{"compound": "CuBSeS", "space_group": "#24", "system": "temperature: 300, bands: hse06, carriers: holes, doping: 19", "method": "phonons at Γ and the response to a field (r²SCAN)", "static dielectric constant εs (AMSET input)": 9.6, "effective polar-optical-phonon (POP) energy [meV]": 50}
{"compound": "Sr2HgAs2", "space_group": "#36", "method": "r²SCAN+rVV10", "calculated Kane energy parameter of the lowest vertical band-to-band transition [eV]": 1.09}
{"compound": "SrPd2Zn2", "space_group": "#139", "method": "r²SCAN", "mean atomic volume [Å^3/atom]": 19.9}
{"compound": "Li3Ge", "space_group": "#225", "method": "isotropic Eliashberg theory in PBEsol", "superconducting critical temperature Tc from the isotropic Eliashberg equations [K]": 0.7}
{"compound": "LuRh3", "space_group": "#221", "system": "wavelength: 633, thickness: 10", "method": "PBEsol", "CIE 1976 colour parameter b*": 6, "metric chroma (C*)": 6, "integrated solar absorptance A_sol of an optically flat surface [%]": 27, "T_vis (10 nm film) [%]": 22, "spectral width of the hyperbolic region [eV]": 0.00}
{"compound": "TlInS2", "space_group": "P63/mmc", "method": "r²SCAN+rVV10", "ρ [g cm⁻³]": 6.70, "formation energy with respect to competing phases [meV atom⁻¹]": -43, "atomisation energy per atom [eV atom⁻¹]": 3.50}
{"compound": "CdPt3O6", "space_group": "Cmmm", "method": "r²SCAN", "ε(0)": 14.9}
{"compound": "KGeAs", "space_group": "P63mc", "method": "r²SCAN+rVV10", "hole effective mass in the heaviest direction [m_e]": 1.52, "energy separation between the highest and second-highest valence bands at the VBM k-point [eV]": 0.97, "closest approach in energy of the next band to the lowest conduction band in the vicinity of the CBM [eV]": 0.47, "minimum splitting between the top two valence bands near the VBM [eV]": 0.80, "larger of the average electron and hole effective masses [m_e]": 0.37, "contrast between electron and hole directions": 16.5}
{"compound": "RbCu4TeS2", "space_group": "#123", "method": "r²SCAN", "electron-phonon resistivity at 300 K [μΩ-cm]": 43.1}
{"compound": "cubic niobium stannide", "method": "PBEsol", "ΔHf [eV atom⁻¹]": -0.21, "expt.": "NbSn0.3333 (alloy, Pm-3n): formation enthalpy -21.59 kJ/mol, or -0.1678 eV/atom (298 K, Knudsen effusion mass spectrometry at high temperature)"}
{"compound": "Y2NiGa3", "space_group": "#156", "method": "r²SCAN", "spectral width of the hyperbolic region [eV]": 0.00, "metric chroma (C*)": 9, "color coordinate L*": 80, "a* (redness/greenness)": 0.00, "CIE 1976 colour parameter b*": 9, "minimum ħω_p over polarizations [eV]": 2.75}
{"compound": "SnSe (tin(II) selenide)", "space_group": "#31", "method": "HSE06", "calculated E_gap [eV]": 0.98, "expt.": "SnSe (Pnma): band gap 0.86 eV (300 K, indirect)"}